Computed values

CuAl₄ (P4/nmm) by r2SCAN meta-GGA => calculated band gap 0.00 eV
Na2InAlSn4 (P21), temperature: 300 by Boltzmann equation in r²SCAN+rVV10 => smallest principal value of the lattice thermal conductivity tensor at 300 K from the Boltzmann transport equation with r²SCAN 0.91 W m-1 K-1, ratio of maximum to minimum directional lattice thermal conductivity at 300 K from the Boltzmann transport equation with the r2SCAN functional 1.31, average phonon broadening relative to mode frequency at 300 K from the BTE with the r2SCAN functional 3.05 %, off-diagonal fraction κOD/κL at 300 K (BTE, r2SCAN) 11.35 %
wurtzite beryllium telluride, temperature: 300 by Boltzmann equation in r²SCAN+rVV10 => average lattice thermal conductivity at 300 K (r2SCAN+rVV10) 64.5 W m-1 K-1, smallest principal value of the lattice thermal conductivity tensor at 300 K from the Boltzmann transport equation with r²SCAN 61.53 W m-1 K-1, ratio of maximum to minimum directional lattice thermal conductivity at 300 K from the Boltzmann transport equation with the r2SCAN functional 1.07, average phonon broadening relative to mode frequency at 300 K from the BTE with the r2SCAN functional 0.22 %, off-diagonal fraction κOD/κL at 300 K (BTE, r2SCAN) 0.03 %
NaSiB3 (R-3m) by r²SCAN+rVV10 => calculated density 2.36 g/cc, decomposition energy (negative if stable) -58 meV/atom, cohesive energy 5.12 eV per atom
CdIr₂Se₄ (Fd-3m) by DD-r²SCANH with spin-orbit coupling => DD-r²SCANH Eg(min. direct) − Eg(fundamental) 0.03 eV
BiTiSbO₆ (P312) by r²SCAN+rVV10 => ΔHf -2.15 eV per atom
BaCaN4 (C2/m) by GGA-PBEsol => phonon contribution to the resistivity at T = 300 K along the best-conducting axis 14.44 uOhm cm, ρ_max/ρ_min over crystal directions 2.28, Ziman resistivity ρe-ph at T = 77 K 2.87 uOhm cm, temperature coefficient of the phonon-limited resistivity at 300 K 0.388 % per K, Drude transport lifetime τtr at T = 300 K 8.8 fs, PBEsol plasma energy 4.92 eV
MoAl₂As₂S₂ (R3m) by r²SCAN, of the electrons alone, at long wavelengths => refractive index anisotropy (Δn) 1.112, refractive index n 3.153
B1 indium monoselenide by r2SCAN meta-GGA => modulus of elasticity in shear 13 GPa, E-modulus 36 GPa
Fe5Co5Al6Si4 (I-4) by GGA-PBEsol => calculated density 6.55 g/cc, decomposition energy (negative if stable) 12 meV/atom, total density of states (TDOS) at EF 0.18 per eV per atom
LiIn3AlAs3Se2 (Imm2), (001) surface by r²SCAN+rVV10 => surface energy σ 0.49 J m⁻²
ScHfIrPtSb₂ (R3m) by r2SCAN meta-GGA => total magnetic moment per atom 0.00 μB per atom
Fe₂RuTe₃Se₃ (Pmn2₁), (310) surface, no spin by r²SCAN+rVV10 => VBM depth below vacuum 4.77 eV
YZrIn (P63/mmc) by r2SCAN meta-GGA => bulk elastic modulus 73 GPa
TaMo3 (Fm-3m) by r2SCAN meta-GGA => ΔHf -0.12 eV per atom
ScTc₂SiC (Cmcm) by r2SCAN meta-GGA => ΔHf -0.54 eV per atom
Zr6SiB11 (P-62m) by r2SCAN meta-GGA => modulus of elasticity in shear 198 GPa, E-modulus 462 GPa
NdOCl (P4/nmm) by r²SCAN+rVV10 => V/N 18.3 Å3/atom; vs measured: volume 18.25 Å³/atom (diffraction)
Mn₃Al (I4/mmm) by GGA-PBEsol => phonon contribution to the resistivity at T = 300 K along the best-conducting axis 24.09 uOhm cm, average transport spin polarization P (phonon scattering only) 41 %, unsigned mean current spin polarisation with phonon scattering alone 41 %, largest phonon-limited transport spin polarisation along any direction 73 %
LiLuF4 (P21/c) by HSE06 hybrid DFT => calculated minimum direct band gap 9.46 eV; vs measured: LiLuF4 (scheelite, I41/a): band gap 11.0 eV
CdI2-type silicon disulfide by r²SCAN+rVV10 => bulk elastic modulus 46 GPa
NaSrCdAlS₄ (Pc) by r2SCAN meta-GGA => V/N 23.9 Å3/atom
Pt₇Al₃O₆ (P-3m1) by r2SCAN meta-GGA => calculated density 13.72 g/cc, decomposition energy (negative if stable) 39 meV/atom, total density of states (TDOS) at EF 0.62 per eV per atom
Tl₂Ti₂O₅ (C2/m) by r2SCAN meta-GGA => calculated density 6.66 g/cc, decomposition energy (negative if stable) 38 meV/atom, cohesive energy 5.53 eV per atom
Al₂S₃ (aluminum sulfide) (Pna2₁) by r2SCAN meta-GGA => calculated band gap 2.26 eV; vs measured: Al2S3 (wurtzite): band gap 4.1 eV (298 K)
Na₂InIrS₄ (P4₁22) by r2SCAN meta-GGA => modulus of elasticity in shear 41 GPa, E-modulus 103 GPa
GaPON₂ (P2₁) by HSE06 hybrid DFT => calculated band gap 5.65 eV
Li12MgZn12In4Ge16 (I-43m) by GGA-PBEsol => total magnetic moment per atom 0.00 μB per atom
NiZr(BO₃)₂ (R-3), temperature: 300 by r²SCAN+U (remark: without scattering by spins) => lattice thermal conductivity along the most conductive direction at 300 K (BTE, r2SCAN+U) 9.42 W m-1 K-1, average κL at 300 K without isotope scattering (r2SCAN+U, phonon BTE) 9.23 W m-1 K-1, r2SCAN+U phonon thermal conductivity in the a direction at 300 K from Boltzmann transport theory 9.42 W m-1 K-1, r2SCAN+U phonon thermal conductivity in the b direction at 300 K from the Boltzmann transport equation 9.42 W m-1 K-1, c-axis lattice thermal conductivity at 300 K from the Boltzmann transport equation with r2SCAN+U 8.05 W m-1 K-1
K2Cu3Se3 (P4/nmm) by r²SCAN+rVV10 => ΔHf -0.66 eV per atom
TlPb₂BiSe₄ (R-3m) by HSE06+D3 (remark: without spin-orbit coupling) => calculated band gap 0.00 eV
Cs₆SBr (C2/m), (13-1) surface by r²SCAN+rVV10 (remark: perhaps lowered by a distortion) => surface energy σ 0.13 J m⁻²